First-principles data

compound; symmetry; case; theory; remark; result; experiment
CaMgPd₂Ga₂; #164; Cu_Pd center, 1 out of 12; DFT (r2SCAN); -; "unit-cell parameter a 4.369 angstrom; c 6.881 angstrom; average bond length at the dopant site (7 nearest neighbors) 2.670 angstrom; ΔV_atom/V_atom -0.315 %"; -
AuCu₂In; #119; Pt_Au center, 1 out of 9; DFT (r2SCAN); -; "unit-cell parameter a 3.904 angstrom; c 8.026 angstrom; average bond length at the dopant site (12 nearest neighbors) 2.756 angstrom; ΔV_atom/V_atom -0.502 %"; -
ordered In₀.₇₅Ga₀.₂₅As₀.₅Sb₀.₅; #12; -; DFT-PBEsol; -; "unit-cell parameter a 13.80 angstrom; cell length b 3.928 angstrom; c 7.262 angstrom; density 7.013 g/cm³; mean NN distance 2.780 angstrom; angle between the a and c axes of the conventional cell 103.7 degrees"; -
V₂WSi₂; #127; -; DFT (r2SCAN); -; "unit-cell parameter a 6.443 angstrom; c 3.220 angstrom"; -
ordered Sn₀.₃₇₅Ge₀.₆₂₅Se₀.₁₂₅Te₀.₈₇₅; #1; S_Te center (site 2 of 7), 1 out of 14; DFT-PBEsol; -; "unit-cell parameter a 4.213 angstrom; cell length b 7.508 angstrom; c 13.97 angstrom; average bond length at the dopant site (6 nearest neighbors) 2.945 angstrom; ΔV_atom/V_atom -0.964 %"; -
Heusler LiRhGa₂; -; Pd_Rh center, 1 out of 8; DFT (r2SCAN); -; "unit-cell parameter a 6.017 angstrom; average bond length at the dopant site (8 nearest neighbors) 2.636 angstrom; ΔV_atom/V_atom 0.513 %"; -
Ti₃VC₂; #194; -; DFT (r2SCAN); -; "unit-cell parameter a 3.002 angstrom; c 18.97 angstrom"; -
ordered K₀.₅Na₀.₅SrCl₃; #146; Ba_K center, 1 out of 4; DFT (r2SCAN); -; "unit-cell parameter a 7.493 angstrom; c 19.26 angstrom; average bond length at the dopant site (6 nearest neighbors) 3.161 angstrom; ΔV_atom/V_atom 0.162 %"; -
Ti₆Ni₇Al₁₆; #225; Co_Ni center (site 1 of 2), 1 out of 7; DFT (r2SCAN); -; "unit-cell parameter a 11.72 angstrom; average bond length at the dopant site (8 nearest neighbors) 2.398 angstrom; ΔV_atom/V_atom -0.356 %"; -
ScRu₄Sn₃; #139; -; DFT (r2SCAN); -; "unit-cell parameter a 4.514 angstrom; c 12.75 angstrom"; -
Sc₂InS; #166; Se_S center, 1 out of 7; DFT (r2SCAN); -; "unit-cell parameter a 3.589 angstrom; c 22.69 angstrom; average bond length at the dopant site (6 nearest neighbors) 2.638 angstrom; ΔV_atom/V_atom 1.045 %"; -
ordered Mg₀.₇₅Zn₀.₂₅Ga; #71; -; DFT (r2SCAN); -; "unit-cell parameter a 3.097 angstrom; cell length b 5.520 angstrom; c 17.38 angstrom; density 4.665 g/cm³; mean NN distance 2.673 angstrom; minimum interatomic distance 2.553 angstrom"; -
SrMg₂CrN₄; #31; -; hybrid DFT (HSE06); -; "unit-cell parameter a 7.202 angstrom; cell length b 5.596 angstrom; c 5.377 angstrom; density 3.743 g/cm³; mean NN distance 1.902 angstrom; minimum interatomic distance 1.704 angstrom"; -
MoB (molybdenum monoboride); -; (100)-oriented film, thickness t ≈ 8 Å; DFT-PBEsol; -; "unit-cell parameter a 3.070 angstrom; cell length b 8.461 angstrom; mean NN distance 2.037 angstrom; thickness between the outermost atoms 6.182 angstrom"; -
TiS; P63/mmc; Se substituting for S, 6.25% Se; DFT (r2SCAN); -; "unit-cell parameter a 3.279 angstrom; c 6.434 angstrom; average bond length at the dopant site (6 nearest neighbors) 2.554 angstrom; ΔV_atom/V_atom 1.015 %"; -
InGa3P3As; Cm; S substituting for P (site 2 of 4), 1 in 12; DFT (r2SCAN); -; "unit-cell parameter a 7.944 angstrom; cell length b 15.95 angstrom; c 5.642 angstrom; average bond length at the dopant site (4 nearest neighbors) 2.506 angstrom; ΔV_atom/V_atom 0.914 %"; -
2H-tungsten ditelluride; -; Cr_W center, 1 out of 8; r2SCAN+rVV10; -; "unit-cell parameter a 3.534 angstrom; c 14.16 angstrom; average bond length at the dopant site (6 nearest neighbors) 2.649 angstrom; ΔV_atom/V_atom -0.601 %"; -
BaPtN; P42/mmc; -; DFT (r2SCAN); -; "unit-cell parameter a 3.855 angstrom; c 8.486 angstrom"; -
CaPb₂SnTe₄; #10; -; DFT (r2SCAN); -; "unit-cell parameter a 7.925 angstrom; cell length b 4.567 angstrom; c 7.929 angstrom"; -
Ca₄Ir; #141; Ru_Ir center, 1 out of 6; DFT (r2SCAN); -; "unit-cell parameter a 9.037 angstrom; c 8.243 angstrom; average bond length at the dopant site (8 nearest neighbors) 2.965 angstrom; ΔV_atom/V_atom 0.156 %"; -
Cs₅AgBr₄; #139; -; DFT (r2SCAN); -; "unit-cell parameter a 5.204 angstrom; c 36.85 angstrom; density 3.635 g/cm³; mean NN distance 3.656 angstrom; minimum interatomic distance 3.641 angstrom"; -
Sn4Ge3Si5; Pm; -; DFT (r2SCAN); doubtful: the k-mesh, or the interpolation on it, may be too coarse; unit-cell parameter a 7.235 angstrom; -
rock-salt lead telluride; -; Au_Pb center, 1 out of 16; DFT (r2SCAN); -; "unit-cell parameter a 6.483 angstrom; average bond length at the dopant site (6 nearest neighbors) 3.087 angstrom; ΔV_atom/V_atom -2.389 %"; -
fluorite-type CoSi2; Fm-3m; -; DFT (r2SCAN); -; unit-cell parameter a 5.315 angstrom; a = 5.365 Å